Computed values

When NbWS$_5$ (P2$_1$/m, No. 11) is calculated with DFT (LDA), the calculated bandgap energy is 0.00 eV.

We ran hybrid DFT (HSE06) on Ba$_3$MnSb$_2$O$_6$ (P$\bar{3}$m1, No. 164) and found that its calculated bandgap energy is 0.00 eV.

We ran DFT-PBEsol on Ti$_3$NbFe (C2/m, No. 12) (4 GPa) and found that its calculated bandgap energy is 0.00 eV.

When InGa$_2$BP$_4$ (Pm, No. 6) is calculated with sX-LDA, the calculated bandgap energy is 0.78 eV.

We ran DD-RSH-CAM on Al2O3 (Pbca) and found that its calculated bandgap energy is 9.81 eV. Experimentally, Al2O3 (corundum (alpha), R-3c) has an optical gap of 8.8 eV (300 K, optical spectroscopy).

We ran HSE06+D3(BJ) on ordered W$_{0.75}$Mo$_{0.25}$S$_{1.75}$Te$_{0.25}$ (P3m1, No. 156) and found that its calculated bandgap energy is 0.77 eV.

When Sc$_2$CI$_2$ (R$\bar{3}$m, No. 166) (relaxed from C2/m) is calculated with DFT (LDA), the calculated bandgap energy is 0.00 eV.

When ordered RuAs$_{1.5}$P$_{0.5}$ (Pm, No. 6) (biaxial ε$_∥$ = -1.2%, (001) plane) is calculated with DFT (r2SCAN), the calculated bandgap energy is 0.45 eV.

We ran hybrid DFT (HSE06) on LaPdIn$_2$Si (I4mm, No. 107) (strained +5.4% in shear between [001] and [100]) and found that its calculated bandgap energy is 0.00 eV.

We ran HSEsol on In$_4$Al$_2$P$_5$As (P3m1, No. 156) (biaxial ε$_∥$ = +1.6%, (0001) plane) and found that its calculated bandgap energy is 1.44 eV.

We ran HSE06+D3(BJ) on C$_4$H$_9$PO$_4$S (Pc, No. 7) and found that its calculated bandgap energy is 5.34 eV.

When MgTiO3 (I4/m) is calculated with DFT (r2SCAN), the calculated bandgap energy is 4.45 eV. In experiments on MgTiO3 (geikielite, R-3), the band gap is 3.7 eV.

When C$_4$H$_{12}$Br$_6$O$_4$Ta$_2$ (P$\bar{1}$, No. 2) (0.5 GPa) is calculated with HSE06+D3(BJ), the calculated bandgap energy is 3.59 eV.

When ScPd$_2$Ga$_4$ (R$\bar{3}$m, No. 166) (-1% strain applied along the [11$\bar{2}$0] axis) is calculated with hybrid DFT (HSE06), the calculated bandgap energy is 0.00 eV.

We ran hybrid DFT (HSE06) on In$_3$Bi$_3$Se$_7$S (R3m, No. 160) and found that its calculated bandgap energy is 0.00 eV.

When Cu$_3$AsS$_2$Se$_2$ (Fmm2, No. 42) (biaxial ε$_∥$ = +0.8%, (100) plane) is calculated with DFT-PBEsol, the calculated bandgap energy is 0.00 eV.

We ran optPBE-vdW on Ba$_3$Ag$_2$Sb$_4$ (C2/m, No. 12) and found that its calculated bandgap energy is 0.00 eV.

When VMoP2 (P3m1) is calculated with hybrid DFT (HSE06), the calculated bandgap energy is 0.00 eV.

We ran v2-sregTM on 4H-zinc sulphide ((11$\bar{2}$0)-plane biaxial strain: +1%, cell clamped out of plane) and found that its calculated bandgap energy is 2.21 eV. In experiments on unstrained ZnS (4H, P63mc), the band gap is 3.85 eV.

When lanthanum dicarbide (C2/m, No. 12) is calculated with hybrid DFT (HSE06), the calculated bandgap energy is 0.00 eV. Experimentally, LaC2 (I4/mmm) has a band gap of 0 eV (a metal, no gap).

When HfNb2Pd15Si3 (Cmmm) (-1.6% uniaxial strain along [010]) is calculated with BEEF-vdW, the calculated bandgap energy is 0.00 eV.

When VNi$_3$ (R$\bar{3}$m, No. 166) (cell parameters taken from NbNi$_3$) is calculated with DFT-PBEsol, the calculated bandgap energy is 0.00 eV.

We ran DFT (r2SCAN) on SnC (P63mc) (+0.8% uniaxial strain along [11-20]) and found that its calculated bandgap energy is 1.02 eV.

We ran HSE12s on VPt4SSe9 (P3m1) and found that its calculated bandgap energy is 0.00 eV.

We ran HSE06+D3 on BiInTe3 (R3m) and found that its calculated bandgap energy is 0.55 eV.

When AuSbAs (P2$_1$3, No. 198) is calculated with SOGGA, the calculated bandgap energy is 0.00 eV.

We ran hybrid DFT (HSE06) on γ-CsPbI3 (Pnma) (+1.5% biaxial strain in the (001) plane, other dimensions held) and found that its calculated bandgap energy is 3.22 eV.

We ran hybrid DFT (HSE06) on MnPtTe (R3m, No. 160) (-1.5% strain applied along the [1$\bar{1}$00] axis) and found that its calculated bandgap energy is 0.00 eV.

We ran SG4 on Sc$_2$NiIn$_8$ (P4/mmm, No. 123) and found that its calculated bandgap energy is 0.00 eV.

We ran optB88-vdW on Ge$_2$H$_4$O$_2$SSe (Pc, No. 7) (3 GPa) and found that its calculated bandgap energy is 2.29 eV.

When ordered In$_2$S$_{0.5}$Se$_{1.5}$Te (R3m, No. 160) is calculated with HSE06+D3(BJ), the calculated bandgap energy is 0.00 eV.

We ran optPBE-vdW on ZnAl2GeN4 (I-42m) and found that its calculated bandgap energy is 2.72 eV.